Crystal; Space group; Case; measured; Theory; Volume [Å³ per atom]
CuCl3; C2/m, monoclinic; -3.6% uniaxial strain parallel to [001]; -; r²SCAN+D4; 21.4
Zn2SbBr; I-42d, tetragonal; -; -; optPBE-vdW; 30.2
Be2Zn3CdSeS3Te2; P1, triclinic; -; -; PBEsol; 21.3
BaSrAl4S4Se4; C222; at 2 GPa; -; PBEsol+D3; 23.8
Zr2AgAl; Cmmm, orthorhombic; -; -; PBEsol; 18.8
CoB; Pnma; +3% biaxial strain in the (010) plane; unstrained CoB (Pnma): volume = 7.86 Å³/atom (diffraction); LDA; 7.6
Mg2Cd3S4Se; R3m, rhombohedral; under biaxial strain of -0.75% in the (10-10) plane; -; PBEsol; 24.3
Cd5ZnTe2S2Se2; Cm, monoclinic; -; -; HSE06; 28.7
Li2SbTe; Amm2, orthorhombic; -; -; PBEsol; 24.0
HfNbCSn; P63mc; -; -; PBEsol; 16.1
GaAl6P6As; R3m, rhombohedral; -; -; r2SCAN; 20.8
SnO2; C2/m, monoclinic; -; SnO2 (P42/mnm): volume = 11.91 Å³/atom (diffraction); OFR2; 14.1
Ca2SiTe4; I-42m; -; -; PBEsol; 38.9
Rb2TeO3; P321, trigonal; under biaxial strain of +0.75% in the (0001) plane; unstrained Rb2TeO3 (C2/m): volume = 22.73 Å³/atom (diffraction); r²SCAN+SOC; 23.2
Ti2Pt2NiCuAl2; P-4m2, tetragonal; -2% uniaxial strain parallel to [001]; -; PBEsol; 13.9
ZrNi6Al; P4/mmm, tetragonal; under biaxial strain of -3% in the (110) plane; -; EAM (force field); 12.1
InSc2AlSb4; R3m; -; -; GAM; 36.0
Cs2Ag2ZrS4; C222, orthorhombic; -; -; PBEsol; 27.9
BaGaAlSe4; P4/nbm; -; -; MS0; 29.7
Nb8AsP7; Cmm2, orthorhombic; under biaxial strain of +0.8% in the (010) plane; -; PBEsol; 15.9
Cu2ZnSnSe2S2; Pmn21, orthorhombic; -; -; PET-MAD-S 1.6+D3(BJ) (machine-learned potential); 21.1
Nb8Al; Fmmm, orthorhombic; -; -; SevenNet-l3i5 (machine-learned potential); 18.1
Ga9NAs8; P31m; +2.4% biaxial strain in the (10-10) plane; -; r2SCAN; 22.0
MgSn5; R32, rhombohedral; -; -; r2SCAN; 25.9
zinc-blende AlP; F-43m; +2% uniaxial strain along [110]; -; PBEsol+D3; 20.4
LaMg3; P63/mmc, hexagonal; -; LaMg3 (Fm-3m): volume = 26.16 Å³/atom (diffraction); r2SCAN; 27.6
MnGaO3; P63/mmc, hexagonal; -; -; r2SCAN; 10.4
InGa4N5; R3m, rhombohedral; -; -; r2SCAN; 12.2
PtAg3; Pm-3m, cubic; at a pressure of 2 GPa; -; EAM (force field); 15.7
La2Ni3Ge; P-6m2, hexagonal; -; -; LDA; 18.9
LuScIn4S8; C2/m, monoclinic; under biaxial strain of -3% in the (010) plane; -; HSE06; 23.4
Al3GaN4; Cm; -; -; PBEsol; 10.7